GW (G₀W₀@PBE) run on TlO₄Cl (F-43m, cubic) finished: calculated minimum direct band gap = 7.189 eV
GW (G₀W₀@PBE) run on MgO (Fm-3m), +1.2% biaxial strain in the (001) plane finished: calculated minimum direct band gap = 6.939 eV [lab value: unstrained MgO (magnesia, Fm-3m): band gap = 7.8 eV]
GW (G₀W₀@PBEsol) run on cubic perovskite CsMgF₃ finished: calculated minimum direct band gap = 10.59 eV
DFT-HSE06 run on zinc-blende BP (F-43m), -2% uniaxial strain along [111] finished: calculated minimum direct band gap = 4.147 eV [lab value: BP (F-43m): smallest direct gap = 4.25 eV (film, photo- and electroreflectance)]
GW (G₀W₀@PBE) run on CuAu-ordered In₀.₅Ga₀.₅P (P-4m2, tetragonal) finished: calculated minimum direct band gap = 1.628 eV [lab value: In0.5Ga0.5P (alloy, F-43m): band gap = 1.9 eV (295 K)]
HSE06@PBE run on Ba₂AsCl (R-3m, rhombohedral), on the lattice of Ba2PCl finished: calculated minimum direct band gap = 1.585 eV
GW (G₀W₀@PBE) run on CsCl-type RbI (Pm-3m, cubic) finished: calculated minimum direct band gap = 5.548 eV [lab value: RbI (rocksalt, Fm-3m): band gap = 6.1 eV]
PBE0@PBE run on Cs₂NaBiCl₆ (Fm-3m, cubic) finished: calculated minimum direct band gap = 5.595 eV
mBJ run on CdZn2Se2Te (P3m1) finished: calculated minimum direct band gap = 1.890 eV
DFT-PBE run on antifluorite Li₂Se finished: calculated minimum direct band gap = 3.350 eV
DFT-HSE06 run on B3 ZnO, +0.75% biaxial strain in the (001) plane finished: calculated minimum direct band gap = 2.350 eV [lab value: unstrained ZnO (zinc blende, F-43m): band gap = 3.27 eV]
GW (G₀W₀@PBE) run on hexagonal Na₃Sb, +2% biaxial strain in the (0001) plane finished: calculated minimum direct band gap = 0.858 eV [lab value: Na3Sb (hexagonal, P63/mmc): band gap = 1.1 eV (n-type photocathode)]